Computed values

DFT-PBEsol predicts that SnCSi6 (11-20) (space group R3m, No. 160) (t_film = 7.5 Å) has a work function of 4.5 eV.

PBE+D3(BJ) predicts that a sheet of NbWSe4 (space group C2/m) (1 layer) has a work function of 5.3 eV.

DFT-PBE predicts that B20 FeSi (001) (t_film = 6.7 Å) (remark: doubtful) has a work function of 4.6 eV.

Experiment gives the (110) surface of Fe (Im-3m) a work function of 5.05 eV (bcc, single crystal, (110) face). PW91 predicts that bcc Fe (110) (t_film = 6.0 Å) has a work function of 4.9 eV.

DFT-PBEsol gives the (010) surface of HfTiGe2 (space group Amm2) (5.7 Å film) a work function of 4.1 eV.

WC gives MnFe (101) (space group P4/mmm, No. 123) (t_film = 9.9 Å) (remark: doubtful) a work function of 5.0 eV.

Experiment gives ZrC (Fm-3m) a work function of 3.8 eV. DFT-PBEsol gives rock-salt ZrC (001) (space group Fm-3m, No. 225) (t_film = 14.1 Å) a work function of 4.1 eV.

DFT-PBEsol predicts that the (010) surface of Au2Ag (space group Immm) (8.2 Å film) has a work function of 4.9 eV.

DFT (LDA) predicts that a nanosheet of HfTe2 (space group P-3m1, No. 164) (3L) has a work function of 5.0 eV.

DFT-r2SCAN gives a (111) film of Cu (about 10 Å thick) a work function of 4.8 eV.

Experiment gives WN (phase not stated) a work function of 5 eV. DFT-PBE predicts that the (11-20) surface of delta-WN (space group P-6m2) (5.7 Å film) has a work function of 4.4 eV.

revPBE predicts that CuAl2-type AgIn2 (101) (t_film = 10.8 Å) has a work function of 3.9 eV.

Measurements on TiN (Fm-3m) find a work function of 4.5 eV. DFT-PBEsol predicts that TiN (001) (t_film = 4.2 Å) has a work function of 2.7 eV.

DFT-PBEsol gives HfZr2N3 (10-10) (space group P-3m1, No. 164) (t_film = 8.3 Å) a work function of 3.8 eV.

DFT-PBE gives a thin (001)-oriented layer of MnAlGe (~12 Å thick, outermost Al replaced by In) a work function of 4.5 eV.

DFT-PBE gives a thin (110)-oriented layer of AgSe (~10 Å thick, outermost Se replaced by Te) a work function of 5.4 eV.

PBE+rVV10L gives Ni2B (101) (space group I4/mcm, No. 140) (t_film = 8.0 Å) a work function of 4.9 eV.

DFT-PBE gives TiWMoNi (110) (space group F-43m, No. 216) (t_film = 6.6 Å) a work function of 4.6 eV.

In experiments on NbSe2 (P63/mmc), the work function is 5.9 eV. SCAN gives a nanosheet of NbSe2 (space group P63/mmc, No. 194) (3L) a work function of 5.7 eV.

DFT-r2SCAN gives L12 PtCu3 (111) (t_film = 6.5 Å) a work function of 5.1 eV.

DFT (LDA) gives Nb2AsP (010) (space group Imm2, No. 44) (t_film = 5.1 Å) a work function of 4.7 eV.

Experimentally, MoO2 (monoclinic distorted rutile, P21/c) has a work function of 5.15 eV (VLEED). DFT-PBEsol gives rutile MoO2 (001) (space group P42/mnm, No. 136) (t_film = 6.7 Å) a work function of 4.1 eV.

DFT-r2SCAN gives HfNbAl6 (010) (space group C2/m, No. 12) (t_film = 3.9 Å) a work function of 4.2 eV.

DFT-PBEsol predicts that the (010) surface of MoMn (space group Cmmm) (8.5 Å film) has a work function of 4.7 eV.

DFT-PBEsol gives NaAlGe (100) (space group P4/nmm, No. 129) (t_film = 10.4 Å) a work function of 3.5 eV.

DFT-PBE gives Fe3Co (010) (space group Cmmm, No. 65) (t_film = 4.0 Å) a work function of 4.8 eV.

WC gives the (100) surface of WAs2 (space group C2/m) (4.0 Å film) a work function of 4.6 eV.

DFT-PBE gives a thin (110)-oriented layer of IrCoAl2 (~8 Å thick) a work function of 5.0 eV.

When Pd (Fm-3m) is measured, the work function is 4.99 eV (value at 0 K, vacuum thermionic emission). DFT-PBEsol predicts that Pd (001) (t_film = 9.8 Å) has a work function of 5.2 eV.

DFT-PBE predicts that B20 RuGe (001) (t_film = 9.7 Å) has a work function of 4.6 eV.

DFT-PBEsol predicts that NbW3 (010) (space group Cmmm, No. 65) (t_film = 4.5 Å) has a work function of 4.7 eV.

PW91 gives HfMoN2 (11-20) (space group P-6m2, No. 187) (t_film = 3.6 Å) a work function of 2.9 eV.